crystal & space group & system & method & remark & result & experiment \\
\hline
CuP$_2$ & P2$_1$/c & geometry: r2SCAN & PBE0 & - & calculated band-gap energy 2.2 eV & band gap 1.51 eV (optical absorption edge at room temperature) \\
PtHg2 & P4/mmm & - & PBE+D3 & - & average volume per atom 22 Å3/atom & volume 21.33 Å³/atom (diffraction) \\
HgIn$_2$Se$_4$ & I$\bar{4}$ & - & GGA-PBE & - & E$_{form}$ -0.5 eV per atom & - \\
RhAs$_3$ & Im$\bar{3}$ & - & r²SCAN & - & average volume per atom 19 Å3/atom & volume 18.86 Å³/atom (diffraction) \\
zinc-blende GaSb & F-43m & - & GGA-PBEsol & - & lattice parameter along the a axis 6.111 Å & a = 6.094 Å (cubic, 298 K) \\
Sr$_2$CuO$_2$Cl$_2$ & I4/mmm & - & revPBE & it relaxed far from the starting structure & average volume per atom 23 Å3/atom & volume 17.63 Å³/atom (diffraction) \\
BaSm$_2$ZnO$_5$ & Pnma & - & PBE+D3 & - & average volume per atom 15 Å3/atom & volume 14.64 Å³/atom (diffraction) \\
9R-BaRuO$_3$ & - & - & SCAN & - & lattice parameter along the a axis 5.764 Å; length of lattice vector c 21.505 Å & a = 5.747, c = 21.602 Å (9R) \\
zinc-blende ZnS & F-43m & - & BLYP & - & E$_{form}$ -0.9 eV per atom & formation enthalpy -203 kJ/mol (zinc blende, 298 K) \\
CsCl-type CsI & Pm$\bar{3}$m & - & RPBE & - & calculated E$_g$^dir 3.73 eV & band gap 6.3 eV (B2 (CsCl-type)) \\
Th3P4-type Nd$_3$Te$_4$ & - & - & r2SCANh & - & lattice parameter along the a axis 9.545 Å & a = 9.43 Å (diffraction) \\
orthorhombic CuTe & - & - & vdW-DF3-opt2 & - & E$_{form}$ 0.0 eV per atom & formation enthalpy -23.19 kJ/mol (powder, 298 K, high-speed emf) \\
galena (PbS) & - & - & vdW-DF2 & - & lattice parameter along the a axis 6.178 Å & a = 5.936 Å (galena) \\
Hg$_2$SO$_4$ & P2/c & - & HSE06, corrected for spin-orbit coupling & - & E$_{form}$ -1.0 eV per atom & formation enthalpy -175 kcal/mol (calorimetry) \\
Ni2SiO4 & Fd-3m & - & r2SCAN+D4 & in its own antiferromagnetic order & net magnetic moment μ 0.0 μ_B/atom & - \\
Ti3AlC2 & P63/mmc & - & LAK & - & E$_{form}$ -0.8 eV per atom & - \\